Computed values

TlGaF4 (C2/c) by r2SCAN meta-GGA → volume 14.5 Å³/atom
Br2 Cl4 Hf1 Rb2 (I4/mmm, no. 139) by r²SCAN+rVV10 → volume 29.7 Å³/atom
Cl1 F5 Np2 (Immm, no. 71) by r2SCAN meta-GGA → volume 16.8 Å³/atom
Ag1 F6 Re1 (R-3, no. 148) by r2SCAN meta-GGA → volume 15.4 Å³/atom
Ba1 La1 Mg2 Rh1 (P4/mmm, no. 123) by r2SCAN meta-GGA → volume 30.5 Å³/atom
Mg6ZnGa2 (C2/m) by r2SCAN meta-GGA → volume 19.6 Å³/atom
Cu1 In1 S1 Te2 Zr1 (Cmcm, no. 63) by r2SCAN meta-GGA → volume 25.0 Å³/atom
Ba1 Hf1 Np1 O6 (P-31c, no. 163) by r²SCAN+U → volume 17.1 Å³/atom
Ti6IrSn2 (P-62m) by r2SCAN meta-GGA → volume 18.1 Å³/atom
silicon dioxide (Cmcm, no. 63) by r2SCAN meta-GGA → volume 18.6 Å³/atom; vs experiment: SiO2 (P3121): volume 12.56 Å³/atom (diffraction)
Mo1 O6 Pu1 (P2_1/c, no. 14) by r²SCAN+U → volume 17.0 Å³/atom
Cs4LiNp3O12 (Immm) by r2SCAN meta-GGA → volume 17.3 Å³/atom